Simulation summary

Within DFT (LDA), TiZr₂Mo (Fm3̄m, #225) is found to have a cell volume per atom of 18.1 Å^3/atom.
CaN6 (P21/m) was studied in DFT-HSE06, where its ρ equals 2.149 g/cm^3, its mean nearest-neighbour distance equals 1.352 Å, its cell length a equals 5.178 Å, its length of lattice vector b equals 3.647 Å, its c lattice constant equals 10.24 Å and its β angle of the conventional unit cell equals 97.11 degrees. Measurements on CaN6 (Fddd) find a density of 2.2 g/cm³.
Within DFT (LDA), Sc₂IrCu (Fm3̄m, #225) is found to have a cell volume per atom of 15.8 Å^3/atom.
ThCr2Si2-type LaCo2P2 (I4/mmm) (at 6 GPa) was studied in MN15-L, where its net magnetic moment μ equals 0.50 μ_B/atom. When LaCo2P2 (I4/mmm) is measured, the net moment is 0.184 μB/atom (at 2 K, from Arrott plots of the magnetisation, on a single crystal).
Mg₅S₄Te (I4̄m2, #119) was studied in DFT-HSE06, where its calculated band gap equals 2.52 eV.
Within PBEsol+DMFT, Sc4TiVCo6 (C2/m) is found to have a largest local d moment surviving at long times in the paramagnet of 0.507 μ_B, a maximum instantaneous local moment of a d shell of 1.964 μ_B and a QP mass enhancement of 1.725.
HfTi₂S₅Se (P3m1, #156) (on the lattice of HfZr2S5Se) was studied in HSE06+D3(BJ), where its calculated band gap equals 0.86 eV.
Ti₄ZnInO₂ (P6̄m2, #187) (+2.4% biaxial strain in the (10-10) plane) was studied in DFT-r2SCAN, where its c lattice constant equals 14.11 Å, its ρ equals 5.992 g/cm^3, its mean nearest-neighbour distance equals 2.301 Å, its d_min(Zn–first shell) equals 2.815 Å, its longest Zn–neighbour distance in the first coordination sphere equals 3.089 Å and its ε⊥ (normal to the (101̄0) plane) equals -1.714 %.
Within r2SCAN+rVV10, Fr₂MnI₂Cl₄ (I4/mmm, #139) is found to have a net magnetic moment μ of 0.33 μ_B/atom.
B2 PdAl (Pm3̄m, #221) was studied in DFT-PBEsol (remark: without LO-TO splitting), where its ω_max(Γ) equals 238 cm⁻¹.
Within DFT (LDA), Cd2HgS2Se (P1) is found to have a cell volume per atom of 20.8 Å^3/atom.
GdAuF6 (R-3) was studied in DFT-r2SCAN (remark: doubtful: it relaxed to a cell whose proportions differ from the given one's by over 8%), where its minimum optical phonon frequency ω_min at the Γ point (imaginary modes negative) equals 100.1 cm⁻¹.
CuGaCl₄ (I4̄, #82) (+2% biaxial strain in the (001) plane, other dimensions held) was studied in DFT-HSE06, where its calculated direct gap Eg,dir equals 3.898 eV.
Within rev-vdW-DF2, La₂Pd₂SiAs (P6̄m2, #187) is found to have a calculated band gap of 0.00 eV.
PbSiO₄ (C222₁, #20) was studied in r2SCAN50+SOC, where its calculated direct gap Eg,dir equals 6.655 eV.
Within DFT-PBEsol, InGaPSb (R3m, #160) is found to have a minimum optical phonon frequency ω_min at the Γ point (imaginary modes negative) of 29.40 cm⁻¹.
CrPtS₂ (R3̄m, #166) was studied in DFT-HSE06 (remark: doubtful: it relaxed to a cell whose proportions differ from the given one's by over 8%), where its cell volume per atom equals 17.6 Å^3/atom.
Within SOGGA11, IrNiCuAl (F-43m) is found to have a density of states N(E) averaged over approximately EF ± 0.2 eV of 0.523 states/eV per atom, a mean Fermi velocity ⟨vF⟩ of 4.002 10⁵ m/s, a VRH shear modulus G of 61.32 GPa, an isotropic Young's modulus in the Voigt–Reuss–Hill (VRH) scheme of 166.2 GPa, a C11 of 223.6 GPa and a C12 of 174.3 GPa.
Within rVV10, 1T-palladium disulfide is found to have a minimum optical phonon frequency ω_min at the Γ point (imaginary modes negative) of 225.0 cm⁻¹.
Within DFT-HSE06, Rh₃Zn₂Sb (P3̄m1, #164) (+1% uniaxial strain along [11-20]) is found to have a cell volume per atom of 14.5 Å^3/atom.
Ni6InSn5 (R32) was studied in DFT-r2SCAN (remark: doubtful), where its mixing energy relative to NiSn and NiIn in the P63/mmc structure equals -7.079 meV atom⁻¹.
Within DFT-PBEsol, BaSrInRh3O8 (R3m) (remark: doubtful) is found to have an average ε∞ of 6.259 and a directionally averaged long-wavelength refractive index of 2.502.
Ca₃SbIBr₂ (P4/mmm, #123) was studied in DFT (LDA), where its electron band mass equals 0.33 m₀.
NbIrCo₂ (P4/mmm, #123) (-1.6% biaxial strain in the (110) plane) was studied in DFT-r2SCAN (remark: without LO-TO splitting), where its ω_max(Γ) equals 254 cm⁻¹.